How well do first-principles methods describe K2Pb2Si2O7 (P-3)?

### Lattice constant c
| source | value | notes |
|---|---|---|
| experiment | 7.59 Å | powder, X-ray diffraction |
| DFT-PBE | 7.842 Å | calculated |

### Lattice constant a
| source | value | notes |
|---|---|---|
| experiment | 5.63 Å | powder, X-ray diffraction |
| DFT-PBE | 5.739 Å | calculated |